formula & symmetry & system & method & remark & result & experiment \\
\hline
Pd$_{2}$NiSi$_{6}$ & P$\bar{3}$m1 & - & DFT-LDA & - & ΔH$_{f}$ -0.3 eV/atom & - \\
VSn$_{3}$S$_{6}$Se$_{2}$ & P2/m & under biaxial strain of -1.6% in the (001) plane & DFT-LDA & - & net magnetic moment μ 0.1 μ_B/atom & - \\
Zn2GeP2I2 & C2 & - & DFT (PBE) & - & unit-cell edge length a 7.871 angstrom; lattice parameter b 11.99 angstrom; unit-cell parameter c 5.634 angstrom; density 4.340 g cm⁻³; average distance from each atom to its closest neighbor 2.444 angstrom; ∠(a, c) of the conventional cell 131.6 degrees & - \\
EuBrI & Pnma & - & PBE+U & - & largest local spin magnetic moment μ$_{spin}$ 6.740 μ_B & - \\
Ta3N5 & Imm2 & -3% biaxial strain in the (001) plane & r2SCAN meta-GGA & - & longest N–X distance (X = first-shell neighbor) 2.293 angstrom; ε$_{zz}$ (z normal to the (001) plane) 1.447 % & - \\
CsMnI$_{3}$ & P6$_{3}$/mmc & under biaxial strain of +3% in the (0001) plane & DFT (PBE) & - & largest local spin magnetic moment μ$_{spin}$ 4.229 μ_B; ΔE vs. the undeformed cell 4.219 meV atom⁻¹; mean biaxial stress (tension positive) 0.536 GPa & unstrained CsMnI3 (P63/mmc): ordered moment 3.7 μB (powder, for Mn, neutron diffraction) \\
Pb2HfTiO6 & Pmm2 & - & DFT (PBE) & - & unit-cell edge length a 4.054 angstrom; lattice parameter b 8.012 angstrom; unit-cell parameter c 4.287 angstrom; density 8.786 g cm⁻³; average distance from each atom to its closest neighbor 2.054 angstrom; shortest O–X distance (X in the first shell) 1.765 angstrom & - \\
Ti$_{4}$V$_{3}$N$_{7}$ & C2/m & uniaxial strain ε = +2% along [100] & DFT-LDA & - & volume per atom 9 Å^3/atom & - \\
TiGeSi & F222 & - & DFT (PBEsol) & - & ΔH$_{f}$ -0.6 eV/atom & - \\
InI & F$\bar{4}$3m & - & PET-OMAD-S (machine-learned potential) & - & ΔH$_{f}$ -0.3 eV/atom & InI (Cmcm): formation enthalpy -116 kJ/mol (298 K) \\
MnFePtNi & P4mm & - & revTPSS & - & volume per atom 13 Å^3/atom & - \\
CrB-type SrSi & Cmcm & -1.2% biaxial strain in the (100) plane & DFT (PBE) & - & unit-cell edge length a 4.849 angstrom; lattice parameter b 11.25 angstrom; unit-cell parameter c 3.998 angstrom; density 3.523 g cm⁻³; average distance from each atom to its closest neighbor 2.863 angstrom; shortest Sr–X distance (X in the first shell) 3.254 angstrom & SrSi (Cmcm): a = 4.83, b = 11.33, c = 4.04 Å (diffraction, on the paper's own axes); unstrained SrSi (Cmcm): density 3.49 g/cm³ (X-ray) \\
bcc Fe & Im$\bar{3}$m & - & DFT (PBE) & - & volume per atom 11 Å^3/atom & volume 11.64 Å³/atom (10 K, diffraction) \\
Al2PAs & P3m1 & +1% uniaxial strain along [0001] & DFT (PBE) & - & harmonic mean of the directional hole effective masses 0.362 mₑ & - \\
Pb$_{5}$SnS$_{4}$Se$_{2}$ & P1 & biaxially strained by +1% in the (001) plane, cell otherwise fixed & DFT-LDA & doubtful: the gap is so narrow that the bands may be crossed or inverted & calculated direct band gap 0.130 eV & - \\
L12 TaIr$_{3}$ & Pm$\bar{3}$m & - & WC & - & mean density of states in a window of roughly ±0.2 eV centred on E$_{F}$ 0.367 states/eV per atom; mean Fermi speed 6.068 10⁵ m/s & - \\
PtPdTe$_{2}$S$_{2}$ & Pm & under biaxial strain of +0.8% in the (001) plane & optB88-vdW & - & calculated E$_{g}$ 0.0 eV & - \\
HfSi$_{4}$C$_{3}$Ge$_{2}$ & I$\bar{4}$m2 & - & DFT (PBE) & - & mean density of states in a window of roughly ±0.2 eV centred on E$_{F}$ 0.279 states/eV per atom & - \\
CoAl & P6$_{3}$/mmc & - & DFT-LDA & - & mean density of states in a window of roughly ±0.2 eV centred on E$_{F}$ 0.925 states/eV per atom; spin polarization P close to the Fermi level 0.81 %; largest local spin magnetic moment μ$_{spin}$ 0.107 μ_B & - \\
K$_{2}$TaNbS$_{6}$ & Pmm2 & - & DFT (PBE) & - & unit-cell edge length a 4.717 angstrom; lattice parameter b 9.445 angstrom; unit-cell parameter c 5.725 angstrom; density 3.544 g cm⁻³; average distance from each atom to its closest neighbor 2.525 angstrom; shortest interatomic distance involving Nb 2.207 angstrom & - \\
WNbS$_{2}$Se$_{2}$ & P3m1 & under biaxial strain of +2.4% in the (0001) plane & DFT-LDA & - & mean density of states in a window of roughly ±0.2 eV centred on E$_{F}$ 0.482 states/eV per atom & - \\
Bi5AsSe3Te3 & P3m1 & +3% biaxial strain in the (0001) plane & DFT-LDA & doubtful: the gap is so narrow that the bands may be crossed or inverted & calculated direct band gap 0.236 eV & - \\
SnGe3SSe3 & R3m & - & DFT (PBE) & - & calculated E$_{g}$ 0.4 eV & - \\
CaZn$_{5}$ & P6/mmm & in the CaPt$_{5}$ lattice & DFT (PBE) & - & average distance from each atom to its closest neighbor 2.767 angstrom; Zn-site bond distance averaged over the first neighbor shell 2.700 angstrom & - \\
Mn2SbAs & P-6m2 & - & r2SCAN meta-GGA & - & mean density of states in a window of roughly ±0.2 eV centred on E$_{F}$ 0.470 states/eV per atom; mean Fermi speed 5.318 10⁵ m/s; spin polarization P close to the Fermi level -1.63 %; largest local spin magnetic moment μ$_{spin}$ 3.616 μ_B & - \\
BiTeBr & Pnma & - & PBEsol+D3 & - & harmonic mean of the directional hole effective masses 1.491 mₑ & - \\
Ti$_{4}$Si$_{3}$Ge & P2/m & - & DFT (PBE) & - & unit-cell edge length a 4.362 angstrom; lattice parameter b 3.653 angstrom; unit-cell parameter c 7.591 angstrom; density 4.796 g cm⁻³; average distance from each atom to its closest neighbor 2.620 angstrom; ∠(a, c) of the conventional cell 94.42 degrees & - \\
clinopyroxene MgGeO3 & C2/c & +3% uniaxial strain along [001] & SevenNet-l3i5+D3(BJ) (machine-learned potential) & - & ΔE vs. the undeformed cell 5.983 meV atom⁻¹; uniaxial normal stress (compression negative) 5.844 GPa & - \\
Ti$_{7}$NbN$_{8}$ & C2/m & - & DFT (PBE) & - & mean density of states in a window of roughly ±0.4 eV centred on E$_{F}$ 0.422 states/eV per atom & - \\
TaNbSe$_{5}$ & Cm & - & DFT (PBE) & - & shortest Ta–X distance (X in the first shell) 2.357 angstrom; longest Ta–X distance (X = first-shell neighbor) 2.584 angstrom & - \\
Mo & Im-3m & - & BLYP & - & volume per atom 16 Å^3/atom & volume 15.59 Å³/atom (diffraction) \\
ZnBi2TiO6 & R3 & - & r2SCAN meta-GGA & doubtful: it includes the strain energy of another functional's geometry & ΔH$_{f}$ -2.0 eV/atom & - \\